DFT results

PBE+U gives hexagonal La2LuCr3O9 in P6_3cm a unit-cell parameter a of 6.270 Å and a c lattice constant of 12.03 Å.
DFT (PBEsol) predicts that monoclinic MgSnO2 in P2_1/m (under uniaxial strain of +1% in the [010] direction) has a unit-cell parameter a of 4.974 Å, a length of lattice vector b of 3.543 Å, a c lattice constant of 7.449 Å, a density of 4.550 g/cm3, an avg. NN distance r_NN of 2.034 Å and a minimum first-shell coordination distance d_min of Mg of 1.993 Å.
DFT (PBE) gives orthorhombic CaCuOS in Pmmm (under 1.5 GPa pressure) a unit-cell parameter a of 3.647 Å, a length of lattice vector b of 4.062 Å, a c lattice constant of 4.436 Å, a density of 3.833 g/cm3, an avg. NN distance r_NN of 2.252 Å and a minimum first-shell coordination distance d_min of Cu of 2.031 Å.
DFT (PBE) gives orthorhombic TaNb2N3 in Amm2 (under uniaxial strain of +2% in the [100] direction) a unit-cell parameter a of 5.698 Å, a length of lattice vector b of 2.967 Å, a c lattice constant of 15.41 Å, a density of 10.42 g/cm3, an avg. NN distance r_NN of 2.222 Å and a minimum first-shell coordination distance d_min of N of 2.215 Å.
DFT (PBEsol) predicts that Ga2AlPAs2 in Cm (+1% biaxial strain in the (001) plane) has a unit-cell parameter a of 13.25 Å, a length of lattice vector b of 3.995 Å, a c lattice constant of 5.555 Å, a density of 4.340 g/cm3, an avg. NN distance r_NN of 2.401 Å and a minimum first-shell coordination distance d_min of Ga of 2.362 Å.
PBE+D3(BJ) gives rhombohedral ScCl in R-3m a unit-cell parameter a of 3.461 Å, a c lattice constant of 26.35 Å, a density of 2.931 g/cm3 and an avg. NN distance r_NN of 2.571 Å. In experiments on it, a = 3.473, c = 26.71 Å (single crystal, X-ray diffraction).
DFT (PBEsol) predicts that rhombohedral InGaZnO4 in R3m (under uniaxial strain of -2.4% in the [0001] direction) has a unit-cell parameter a of 3.345 Å, a c lattice constant of 25.18 Å, a density of 6.409 g/cm3, an avg. NN distance r_NN of 1.974 Å, a minimum first-shell coordination distance d_min of Zn of 1.956 Å and a maximum first-shell bond length around zinc of 1.995 Å. Experiment gives InGaZnO4 (amorphous) a density of 5.9 g/cm³ (film, X-ray reflectivity).
DFT (r2SCAN) predicts that orthorhombic Al2TaNbO8 in Pnc2 (+1.5% equibiaxial strain in (100)) has a unit-cell parameter a of 4.700 Å, a length of lattice vector b of 4.544 Å, a c lattice constant of 11.46 Å, a density of 6.183 g/cm3, an avg. NN distance r_NN of 1.888 Å and a minimum first-shell coordination distance d_min of Al of 1.873 Å.
DFT (r2SCAN) gives hexagonal MoP a unit-cell parameter a of 3.237 Å, a c lattice constant of 3.181 Å, a density of 7.304 g/cm3 and an avg. NN distance r_NN of 2.454 Å. Experiment gives it a = 3.223, c = 3.191 Å (diffraction) and a density of 7.5 g/cm³.
rev-vdW-DF2 predicts that tetragonal BiAlO3 in P4mm (under 2 GPa pressure) has a unit-cell parameter a of 3.648 Å, a c lattice constant of 4.353 Å, a density of 8.137 g/cm3, an avg. NN distance r_NN of 1.938 Å and an average nearest-neighbor distance at the 5-coordinate Al site of 1.861 Å. Measurements on BiAlO3 (perovskite, R3c) at ambient pressure find a density of 8.201 g/cm³ (from unit-cell volume).
PBE+D3(BJ) gives W4S3Se5 in P3m1 a unit-cell parameter a of 3.229 Å, a c lattice constant of 25.04 Å, a density of 9.008 g/cm3, an avg. NN distance r_NN of 2.472 Å, a minimum first-shell coordination distance d_min of W of 2.415 Å and a maximum first-shell bond length around tungsten of 2.533 Å.
DFT (PBEsol) gives GaAlNAs in P3m1 (+1.2% uniaxial strain along [11-20]) a unit-cell parameter a of 3.517 Å, a c lattice constant of 5.974 Å, a density of 4.776 g/cm3, an avg. NN distance r_NN of 2.081 Å, a minimum first-shell coordination distance d_min of Ga of 1.969 Å and a maximum first-shell bond length around gallium of 1.969 Å.
DFT (PBEsol) gives rhombohedral ordered Sn0.25Si0.75 in R3m (under uniaxial strain of +1% in the [11-20] direction) a unit-cell parameter a of 4.035 Å, a c lattice constant of 19.83 Å, a density of 3.593 g/cm3, an avg. NN distance r_NN of 2.412 Å, a minimum first-shell coordination distance d_min of Si of 2.343 Å and a maximum first-shell bond length around silicon of 2.595 Å.
DFT (PBE) gives orthorhombic ZrTi2Zn2Sn2 in Fmmm (-2% equibiaxial strain in (010)) a unit-cell parameter a of 5.485 Å, a length of lattice vector b of 9.673 Å, a c lattice constant of 9.584 Å, a density of 7.252 g/cm3, an avg. NN distance r_NN of 2.716 Å and a minimum first-shell coordination distance d_min of Ti of 2.742 Å.
DFT (PBEsol) gives LiCu4PAs2 in P4/mmm (at 8 GPa) a unit-cell parameter a of 3.403 Å, a c lattice constant of 11.24 Å, a density of 5.637 g/cm3, an avg. NN distance r_NN of 2.325 Å, a minimum first-shell coordination distance d_min of As of 2.320 Å and a maximum first-shell bond length around arsenic of 2.413 Å.
DFT (r2SCAN) gives CeCdCuO4 in I4mm (+0.5% uniaxial strain along [110]) a unit-cell parameter a of 3.882 Å, a c lattice constant of 11.68 Å, a density of 7.176 g/cm3, an avg. NN distance r_NN of 2.121 Å, a minimum first-shell coordination distance d_min of Cu of 1.945 Å and a maximum first-shell bond length around copper of 1.945 Å.
DFT (PBEsol) predicts that Cu2ZnSnO4 in P-3m1 has a unit-cell parameter a of 3.233 Å, a c lattice constant of 11.48 Å, a density of 5.995 g/cm3, an avg. NN distance r_NN of 1.894 Å, a minimum first-shell coordination distance d_min of Zn of 2.107 Å and a maximum first-shell bond length around zinc of 2.107 Å.
DFT (PBE) predicts that SnSi3Ge4 in Cm (+1.6% biaxial strain in the (001) plane) has a unit-cell parameter a of 13.56 Å, a length of lattice vector b of 8.220 Å, a c lattice constant of 9.711 Å, a density of 4.222 g/cm3, an avg. NN distance r_NN of 2.466 Å and a minimum first-shell coordination distance d_min of Si of 2.423 Å.
DFT (PBEsol) gives MgAl2S4 in Pnma (+0.75% biaxial strain in the (010) plane) a unit-cell parameter a of 12.57 Å, a length of lattice vector b of 7.157 Å, a c lattice constant of 5.953 Å, a density of 2.560 g/cm3, an avg. NN distance r_NN of 2.324 Å and a minimum first-shell coordination distance d_min of S of 2.244 Å. In the lab, MgAl2S4 (Pnma) shows a = 12.511, b = 7.22, c = 5.921 Å (diffraction, on the paper's own axes).
DFT (PBE) gives Bi2ScAlO6 in P4/mmm (at 6 GPa) a unit-cell parameter a of 3.922 Å, a c lattice constant of 7.699 Å, a density of 8.215 g/cm3, an avg. NN distance r_NN of 2.060 Å, a minimum first-shell coordination distance d_min of Bi of 2.702 Å and a maximum first-shell bond length around bismuth of 2.795 Å.
DFT (r2SCAN) gives monoclinic ordered Ge0.4Si0.6 in C2/m a unit-cell parameter a of 12.95 Å, a length of lattice vector b of 3.911 Å, a c lattice constant of 9.562 Å, a density of 3.616 g/cm3, an avg. NN distance r_NN of 2.372 Å and an angle β between the conventional lattice vectors a and c of 119.5 deg.
PBE+U predicts that GdCo8P5 in Pmmn has a unit-cell parameter a of 3.528 Å, a length of lattice vector b of 10.42 Å and a c lattice constant of 9.203 Å.
DFT (PBEsol) predicts that perovskite TiFeO3 in Pnma (remark: not the ground state) has a unit-cell parameter a of 5.197 Å, a length of lattice vector b of 7.405 Å, a c lattice constant of 5.101 Å, a density of 5.133 g/cm3, an avg. NN distance r_NN of 1.967 Å and a minimum Fe–neighbor distance d_min of 2.002 Å. In experiments on TiFeO3 (R-3), the density is 4.72 g/cm³.
DFT-LDA predicts that monoclinic RhCo3 in P2_1/m (-4.5% equibiaxial strain in (100)) has a unit-cell parameter a of 6.157 Å, a length of lattice vector b of 2.414 Å, a c lattice constant of 5.634 Å, a density of 11.11 g/cm3, an avg. NN distance r_NN of 2.361 Å and a minimum first-shell coordination distance d_min of Rh of 2.375 Å.
DFT (r2SCAN) gives tetragonal BaSe3 in P-42_1m (+0.75% equibiaxial strain in (001)) a unit-cell parameter a of 7.410 Å, a c lattice constant of 4.260 Å, a density of 5.314 g/cm3, an avg. NN distance r_NN of 2.635 Å, a minimum first-shell coordination distance d_min of Ba of 3.391 Å and a maximum first-shell bond length around barium of 4.260 Å. In experiments on unstrained BaSe3 (BaS3 type, P-421m), a = 7.28, c = 4.25 Å (X-ray powder diffraction) and the density is 5.52 g/cm³ (X-ray powder diffraction).
DFT (PBE) gives tetragonal RuCuAl4 in P4/nmm (-1% equibiaxial strain in (001)) a unit-cell parameter a of 4.094 Å, a c lattice constant of 11.77 Å, a density of 4.589 g/cm3, an avg. NN distance r_NN of 2.514 Å, a minimum first-shell coordination distance d_min of Cu of 2.497 Å and a maximum first-shell bond length around copper of 2.540 Å.
DFT (PBE) gives orthorhombic InAlPAs in Pmm2 a unit-cell parameter a of 4.105 Å, a length of lattice vector b of 4.134 Å, a c lattice constant of 5.842 Å, a density of 4.149 g/cm3, an avg. NN distance r_NN of 2.476 Å and a minimum first-shell coordination distance d_min of As of 2.485 Å.
DFT (r2SCAN) gives monoclinic In2GaAlP4 in Cm (-1% equibiaxial strain in (001)) a unit-cell parameter a of 13.17 Å, a length of lattice vector b of 3.969 Å, a c lattice constant of 7.022 Å, a density of 4.128 g/cm3, an avg. NN distance r_NN of 2.403 Å and a minimum first-shell coordination distance d_min of Ga of 2.363 Å.
DFT (PBE) gives trigonal YbReMnSb2 in P3m1 (under 4 GPa pressure) a unit-cell parameter a of 3.899 Å, a c lattice constant of 8.336 Å, a density of 9.953 g/cm3, an avg. NN distance r_NN of 2.703 Å, a minimum first-shell coordination distance d_min of Sb of 2.642 Å and a maximum first-shell bond length around antimony of 2.717 Å.
PBE+U gives cubic Ba4NbV6O16 in I-43m a unit-cell parameter a of 10.31 Å.
DFT (r2SCAN) gives trigonal Si3GeSn2 in P3m1 a unit-cell parameter a of 4.093 Å, a c lattice constant of 10.31 Å, a density of 4.377 g/cm3 and an avg. NN distance r_NN of 2.478 Å.
PBE+U gives monoclinic NaFeBO3 in C2/c a unit-cell parameter a of 5.060 Å, a length of lattice vector b of 9.019 Å, a c lattice constant of 5.760 Å and an angle β between the conventional lattice vectors a and c of 97.70 deg.